With MS-PBEl, we obtain for Sc₈In₂AlGa (No. 44) an atomic volume of 22.4 A^3/atom.

Calculations on In₃GaAl₂Sb₆ (No. 8) with PBEsol yield a polycrystalline shear modulus in the Voigt-Reuss-Hill approximation of 24.48 GPa, a Young's modulus (Voigt–Reuss–Hill average) of 62.62 GPa, a frequency of the highest optical mode at Γ in the computed cell of 304.9 cm^-1, a ΔE_mix vs. Cm Ga₂AlSb₃ and Cm In₂AlSb₃ of -0.474 meV per atom, a VRH Poisson's ratio of 0.279 and an estimated Vickers hardness (empirical correlation) of 3.697 GPa.

With r²SCAN+D3(BJ)-ATM, we obtain for LiCuHfBr₆ (No. 146) a calculated smallest direct gap of 2.258 eV.

Calculations on ZrPd₂O₆ (No. 162) (uniaxial [11̄00] strain of +0.5%) with HSE06 yield a calculated smallest direct gap of 2.730 eV.

With PBEsol, we obtain for Na2CdGeTe2Se2 (C2) an atomic volume of 27.6 A^3/atom.

Calculations on PtCoO2 (R-3m) (+2.4% biaxial strain in the (0001) plane, other dimensions held) with v2-sregTM (remark: doubtful: the average over energy may be far from the value at the Fermi level itself, and can even change the other way) yield an electronic density of states near the Fermi level (within about 0.2 eV) of 0.125 states/eV per atom.

Calculations on trirutile-type MgTa₂O₆ (uniaxial [110] strain of +1.6%) with HSE06 yield a lattice constant a of 4.762 Å, a c of 9.142 Å, a calculated density of 7.724 g cm⁻³, an avg. NN distance rNN of 1.987 Å, a shortest Mg–X distance (X in the first shell) of 2.083 Å and a largest Mg–ligand distance in the first coordination shell of 2.131 Å. Measurements on unstrained MgTa2O6 (trirutile, P42/mnm) find a = 4.713, c = 9.187 Å.

Calculations on gamma′-AlPt₃ with r²SCAN+D3(BJ) yield an enthalpy of formation of -0.73 eV per atom. Measurements on AlPt3 (P4/mbm) find a formation enthalpy of -0.7255 eV/atom (quoted from the de Boer 1988 and Pretorius 1991 compilations).

Calculations on Ba₄Au₄BiSb₃ (No. 215) with HSE06 (remark: without LO-TO splitting) yield a highest optical phonon frequency at Γ of 121 cm^-1.

With PBEsol, we obtain for LiTiPtIn (No. 216) (remark: without LO-TO splitting) a highest optical phonon frequency at Γ of 394 cm^-1.

With PET-OMat-S (machine-learned potential), we obtain for PbZnS2 (R-3m) a polycrystalline shear modulus in the Voigt-Reuss-Hill approximation of 9.68 GPa, a Young's modulus (Voigt–Reuss–Hill average) of 27.63 GPa, an elastic stiffness constant C11 of 76.21 GPa, an elastic stiffness constant C12 of 60.15 GPa, an elastic stiffness constant C13 of 46.68 GPa and an elastic stiffness constant C33 of 110.1 GPa.

Calculations on Sr₆Te₅Se (No. 12) with r²SCAN yield a calculated density of 4.707 g cm⁻³, an avg. NN distance rNN of 3.264 Å, a lattice constant a of 8.130 Å, a b of 14.08 Å, a c of 8.126 Å and an angle β between the conventional lattice vectors a and c of 109.5 deg.

Calculations on TeS₂ (No. 5) (under 3 GPa pressure) with HSE06 yield a calculated energy gap of 1.48 eV.

With LDA (VWN), we obtain for ZrPt₂Se₄Te₂ (No. 164) an electronic density of states near the Fermi level (within about 0.2 eV) of 0.302 states/eV per atom.

With r²SCAN-L, we obtain for Ir₄Co (No. 166) a magnetic moment per atom of 0.36 μB per atom.

Calculations on K₂CdFCl₃ (No. 71) with r²SCAN yield a calculated density of 2.885 g cm⁻³, an avg. NN distance rNN of 2.635 Å, a lattice constant a of 4.381 Å, a b of 5.153 Å, a c of 16.11 Å and an average distance from K to its 9 nearest neighbors of 3.332 Å.

With r²SCAN, we obtain for Al5P3Sb2 (R3m) a mh* (harmonic average over directions) of 0.300 m₀.

With PBEsol, we obtain for Al₃GaC₂O₂ (No. 42) a lowest zone-center optical phonon frequency (negative if imaginary) of 169.2 cm^-1.

Calculations on Nb₅VN₃ (No. 8) with r²SCAN+rVV10 yield an electronic density of states near the Fermi level (within about 0.4 eV) of 0.458 states/eV per atom.

Calculations on LiScNiSi (No. 216) (+1.2% equibiaxial strain in (001)) with r²SCAN yield a lowest zone-center optical phonon frequency (negative if imaginary) of 201.7 cm^-1.

With PBEsol, we obtain for Mg₂AgZn₃ (No. 166) a B0 of 81 GPa.

With HSE06, we obtain for Al₄NPAs₂ (No. 111) (biaxially strained by +2% in the (001) plane, cell otherwise fixed) a calculated smallest direct gap of 0.758 eV, an elastic strain energy of 9.982 meV per atom and a mean in-plane stress (negative in compression) of 4.178 GPa.

With mTASK, we obtain for Mg₃STe₂ (No. 164) (+1% equibiaxial strain in (101̄0)) a calculated energy gap of 2.36 eV.

Calculations on scheelite-type ZrGeO₄ with HSE06+BSE yield an EB of the lowest-lying direct exciton of 0.670 eV, an excitation energy of the lowest-lying bright excitonic state of 5.260 eV and a n_BSE(589 nm) of 2.131.

With r²SCAN+rVV10, we obtain for fluorite-type PtSn₂ a calculated energy gap of 0.00 eV.

Calculations on V₃C₄ (No. 71) with MS-PBEl (remark: doubtful: the cell's symmetry or starting geometry may have kept it from a lower structure) yield an enthalpy of formation of 0.38 eV per atom.

Calculations on Hf2SbS (R3m) with OFR2 yield a calculated energy gap of 0.00 eV.

With r²SCANh, we obtain for Mg₂ZnTe₃ (No. 36) (remark: doubtful: it includes the strain energy of another functional's geometry) a ΔE_mix vs. P63mc ZnTe and P63mc MgTe of 9.378 meV per atom.

Calculations on Ti₂IrGe₅ (No. 21) with PET-OMat-S (machine-learned potential) yield an enthalpy of formation of -0.28 eV per atom.

Calculations on Pb₄CdTeSe₄ (No. 87) with PBEsol (remark: doubtful) yield an average electronic part of the relative permittivity of 21.79 and a direction-averaged n(0) of 4.668.

With r²SCAN+SOC, we obtain for Pd2Cd5Cu (Cmmm) (on the lattice of Pd2Cd5Au) a calculated energy gap of 0.00 eV.

With optB86b-vdW, we obtain for BaPd (No. 194) (remark: doubtful: it includes the strain energy of another functional's geometry) an enthalpy of formation of -0.57 eV per atom.